First-principles data

CaRa3O4 (space group No. 65) | optPBE-vdW | computed smallest direct gap 1.762 eV
AlIn4As4Sb (space group No. 160) | HSE06 hybrid DFT | computed smallest direct gap 0.487 eV | hole mass (harmonic mean over directions) 0.092 m_e
Mg2GeSiP4 (space group No. 82) | HSE06 hybrid DFT | computed smallest direct gap 2.102 eV
Ba2ScAuO6 (space group Fm-3m) | HSE06 hybrid DFT | computed smallest direct gap 3.103 eV | shear modulus (Hill average) 90.62 GPa | Young's modulus (Hill average) 227.1 GPa | elastic constant C11 274.7 GPa | elastic constant C12 92.37 GPa | elastic constant C44 90.26 GPa
GePtO4 (space group I41md) | DSH | computed smallest direct gap 3.699 eV
Be2PN3 (space group No. 36), +1.5% uniaxial strain along [001], other dimensions held | DFT (PBEsol) | computed smallest direct gap 4.908 eV
PtSnZr2S8 (space group No. 156) | HSE06 hybrid DFT | computed smallest direct gap 2.042 eV
CdKRbS2 (space group No. 119) | M06-SX | computed smallest direct gap 2.084 eV
Pb2CdS3 (space group Cmcm) | DFT-LDA | computed smallest direct gap 0.865 eV
cubic ZnSe, +3% uniaxial strain along [001] | PBE0-1/3 | computed smallest direct gap 3.583 eV; vs experiment: unstrained ZnSe (F-43m): band gap = 2.69 eV
wurtzite InP, -4.5% biaxial strain in the (10-10) plane, other dimensions held | optB88-vdW | computed smallest direct gap 0.838 eV; vs experiment: InP (P63mc): band gap = 1.42 eV (nanostructure, 300 K, photoluminescence)
TiSO (space group No. 18) | r2SCAN meta-GGA | computed smallest direct gap 0.562 eV